Simulation summary

- VTe2, 2D sheet, in-plane εxx = εyy = +3%: SevenNet-l3i5 (machine-learned potential) strain energy Es 8.355 meV per atom, mean in-plane stress (σxx + σyy)/2 (negative in compression) 1.023 N/m
- Au3CdPb (space group P3m1): PBEsol a 4.604 Å, lattice parameter c 5.857 Å, D_calc 14.06 g/cc, mean NN distance 2.817 Å, shortest bond length from Pb to its first coordination sphere 2.854 Å, longest Pb bond length in the first coordination shell 3.440 Å
- hexagonal InGaSSe (space group P-6m2): r²SCAN0 calculated E_gap 2.43 eV
- hexagonal W3Mo5N8 (space group P-6m2), P = 8 GPa: PBEsol cell volume per atom 9.7 Å³/atom
- tetragonal InAlSb2 (space group P-4m2), (001) in-plane biaxial strain of -1.5%: LDA strain energy Es 3.267 meV per atom, average in-plane stress (σxx + σyy)/2 (tensile > 0) -1.133 GPa
- CuAu-ordered GaAlN2: GW (G0W0 from PBE) calculated E_gap 4.09 eV
- CaPbF4 (space group R-3m), -1% biaxial strain in the (0001) plane: WC calculated E_gap 4.51 eV
- TlGaSSe (space group P-6m2): rVV10 cell volume per atom 27.2 Å³/atom
- AuIn (space group P4/mmm): LDA density of states within about 0.2 eV of the Fermi energy 0.277 states/eV per atom, average Fermi velocity 12.90 10⁵ m/s
- orthorhombic In2AlN3 (space group Cmc21), (001) in-plane biaxial strain of +3%: GLLB-SC calculated E_gap 1.27 eV
- monoclinic InGa2Sb3 (space group Cm), Cm ordered phase, 44% dissimilar pairs: SevenNet-0 (machine-learned potential) isotropic shear modulus μ (Hill approximation) 13.51 GPa, isotropic Young's modulus in the Voigt–Reuss–Hill (VRH) scheme 36.20 GPa, VRH Poisson's ratio 0.340, Vickers hardness HV from an empirical formula 2.040 GPa, speed of sound (longitudinal, polycrystalline) 3.234 km s⁻¹, transverse wave speed cT in a polycrystalline solid 1.593 km s⁻¹
- BC8 Si: GFN1-xTB (tight binding) cell volume per atom 20.2 Å³/atom [expt.: volume = 18.26 Å³/atom (diffraction)]
- trigonal W3MoS4Se4 (space group P3m1), (0001) in-plane biaxial strain of -1%: PBEsol me* 0.50 m_0
- trigonal Al4Se3S (space group P3m1), (0001) in-plane biaxial strain of +3%: PBE+D3(BJ) cell volume per atom 24.7 Å³/atom
- orthorhombic W3Re (space group Immm): PET-OMat-S (machine-learned potential) (remark: without LO-TO splitting) maximum zone-center phonon frequency (no LO-TO splitting) 201 cm-1
- trigonal Cs2TiF6 (space group P-3m1), uniaxially strained by +2.4% along [1-100]: r2SCAN average transverse strain -0.792 %